At the PBEsol level, CdCs2SbH in P21/m shows a bulk modulus of 14 GPa. According to PET-MAD-S 1.6 (machine-learned potential), AlGa4InSb6 in Cm has a bulk modulus of 48 GPa. At the SevenNet-l3i5+D3(BJ) (machine-learned potential) level, PbCa2Br6 in C2/m shows a bulk modulus of 17 GPa. According to r2SCAN, Ga2GeO5 in C2/c has a bulk modulus of 177 GPa. At the PET-OMAD-S (machine-learned potential) level, PdCuAgAu5 in C2/c shows a bulk modulus of 160 GPa. According to PBEsol, Ba2CaO3 in Immm has a bulk modulus of 82 GPa. According to PBEsol, Y3AgZn2 in P4/mmm has a bulk modulus of 69 GPa. At the MACE-MPA-0+D3(BJ) (machine-learned potential) level, SiS2 in P42/nmc shows a bulk modulus of 33 GPa. According to PBEsol, CaCu3Si2Ge2O12 in C2/m has a bulk modulus of 238 GPa. According to PBEsol, yttrium disulfide (YS2) in P-1 has a bulk modulus of 77 GPa. At the r2SCAN level, Mn3V2PtC2 in Cm (remark: doubtful) shows a bulk modulus of 113 GPa. According to SevenNet-l3i5 (machine-learned potential), NiCo3Pd2Ir2Si4 in Fmm2 has a bulk modulus of 236 GPa. When FeGe (cubic B20, P213) is measured, the bulk modulus is 147 GPa (82 K, high-pressure synchrotron powder diffraction). According to PBEsol, iron monogermanide (FeGe) in Pm-3m has a bulk modulus of 212 GPa. At the PBEsol level, ZnPt4Sc5 in P4/mmm shows a bulk modulus of 132 GPa. According to r2SCAN, perovskite caesium calcium hydride in Pm-3m has a bulk modulus of 25 GPa. At the PBEsol level, HfRhNiZn in I-4m2 shows a bulk modulus of 186 GPa. At the MACE-MPA-0 (machine-learned potential) level, MgBiO3 in R-3 shows a bulk modulus of 126 GPa. At the MEAM (force field) level, Pt4V in I4/m shows a bulk modulus of 280 GPa. According to PET-MAD-S 1.6 (machine-learned potential), Pt2Ru5 in Immm has a bulk modulus of 265 GPa. According to MACE-MPA-0 (machine-learned potential), Cu2V in P6/mmm has a bulk modulus of 148 GPa. According to rVV10, NbTaFeS6 in P1 has a bulk modulus of 52 GPa. At the LDA level, AgAuSr in P-6m2 shows a bulk modulus of 59 GPa. At the PET-OMAD-S (machine-learned potential) level, Cu4Pt in I4/m shows a bulk modulus of 174 GPa. According to MACE-MPA-0+D3(BJ) (machine-learned potential), Ga2CaSr2P4 in P1 has a bulk modulus of 58 GPa.